In experiments on CrSiTe3 (R-3), the ordered moment is 2.8 μB (rhombohedral van der Waals layered, single crystal, for Cr, 2 K, isothermal magnetization). At the PBEsol+SOC level, CrSiTe3 (#148) shows a maximum spin magnetic moment on a single atom of 3.069 μ_B and a maximum magnitude of the site-projected orbital moment of 0.007 μ_B.
According to r2SCAN meta-GGA, BaNi3O4 (#65) has a maximum spin magnetic moment on a single atom of 1.200 μ_B.
At the HSE06 hybrid DFT level, BaSr2NiO4 (#15) shows a maximum spin magnetic moment on a single atom of 1.510 μ_B.
According to HISS, Ag2MnSnSe4 (#121) has a maximum spin magnetic moment on a single atom of 4.617 μ_B.